Simulation summary

compound & space group & system & method & remark & result & experiment \\
\hline
4H-SnS2 & P63mc & +3.6% shear strain between [0001] and [1-100] & rVV10 & - & calculated bandgap energy 0.83 eV & unstrained SnS2 (4-layer polytype, P63mc): band gap = 2.22 eV (optical absorption) \\
Cu2InScSe3S & P1 & - & SevenNet-0 (machine-learned potential) & without LO-TO splitting & highest phonon wavenumber at q = 0 (without LO–TO splitting) 284 1/cm & - \\
GaNb8 & Fmmm & - & optB86b-vdW & - & density of states within about 0.2 eV of the Fermi energy 0.946 states/eV per atom & - \\
Zn2Cu2La & I4/mmm & under biaxial strain of +3% in the (110) plane, other dimensions fixed & DFT (PBEsol) & without LO-TO splitting & highest phonon wavenumber at q = 0 (without LO–TO splitting) 174 1/cm & - \\
vacancy-ordered double perovskite cesium hexachlorotitanate & - & - & BEEF-vdW & - & mean atomic volume 33.4 Å³ per atom & volume = 29.64 Å³/atom (diffraction) \\
ordered BiSeI0.5Br0.5 & Pm & uniaxial ε_[001] = +2.4%, ε⊥ = 0 & MACE-MPA-0+D3(BJ) (machine-learned potential) & without LO-TO splitting & highest phonon wavenumber at q = 0 (without LO–TO splitting) 173 1/cm & - \\
Ag2SrSiTe4 & I222 & - & PET-OMat-S (machine-learned potential) & - & mean atomic volume 31.6 Å³ per atom & - \\
MoRu3Ge2 & P4/mmm & - & HSE06 hybrid DFT & - & calculated bandgap energy 0.00 eV & - \\
PbSnTl2Br6 & R3 & - & r2SCAN meta-GGA & - & calculated bandgap energy 2.39 eV & - \\
TaNaN2 & R-3m & - & PBE0@PBE & - & calculated bandgap energy 2.95 eV & - \\
OsCs2O2F4 & C2/m & -1.2% uniaxial strain parallel to [001] & r2SCAN meta-GGA & without LO-TO splitting & highest phonon wavenumber at q = 0 (without LO–TO splitting) 949 1/cm & - \\
YSeF (yttrium fluoroselenide) & P6_3/mmc & - & r2SCAN meta-GGA & - & mean atomic volume 18.3 Å³ per atom & YSeF (Pnma): volume = 21.28 Å³/atom (diffraction) \\
ZrAl2O5 & Cmcm & - & r2SCAN meta-GGA & - & crystallographic density Dx 4.193 g/cm³; ⟨dNN⟩ 1.883 angstrom; lattice parameter along the a axis 3.633 angstrom; unit cell dimension b 9.535 angstrom; c-axis length 10.30 angstrom; average bond length from Zr to its 6 closest atoms 2.098 angstrom & - \\
GaAgZr & P6_3/mmc & - & optPBE-vdW & - & density of states within about 0.4 eV of the Fermi energy 0.704 states/eV per atom & - \\
SrCaTi2N4 & P4mm & - & vdW-DF2 & - & mean atomic volume 14.8 Å³ per atom & - \\
SrC2 (strontium carbide) & C2/m & fixed CaC2 cell & MS2 & - & calculated bandgap energy 2.45 eV & - \\
Ag2AuPd5 & P2/m & - & PET-OMat-S (machine-learned potential) & without LO-TO splitting & highest phonon wavenumber at q = 0 (without LO–TO splitting) 196 1/cm & - \\
CaZrCl6 & Fm-3m & - & r2SCAN meta-GGA & doubtful & me* 1.23 m₀ & - \\
wurtzite-derived Zn2PN3 & - & under biaxial strain of +2% in the (010) plane, other dimensions fixed & B1WC & - & calculated min. direct gap 4.545 eV & - \\
Zr2YN3 & P-3m1 & - & DFT (PBEsol) & - & resistivity ρ at 300 K 15.5 micro-ohm cm & - \\
SbSe5 & P2/m & - & DFT (PBEsol) & - & formation energy per atom -0.05 eV per atom & - \\
ordered W0.75Mo0.25Te2 & P-6m2 & - & r2SCAN+rVV10 & - & crystallographic density Dx 8.986 g/cm³; ⟨dNN⟩ 2.722 angstrom; lattice parameter along the a axis 3.540 angstrom; c-axis length 28.41 angstrom; average distance from the Te site to its 3 nearest neighbors 2.722 angstrom & - \\
Cu4ZnZr & F-43m & - & PET-OMat-S (machine-learned potential) & - & mean atomic volume 13.9 Å³ per atom & - \\
Al2Ru & I4/mmm & -0.75% uniaxial strain parallel to [110] & r2SCAN meta-GGA & without LO-TO splitting & highest phonon wavenumber at q = 0 (without LO–TO splitting) 457 1/cm & - \\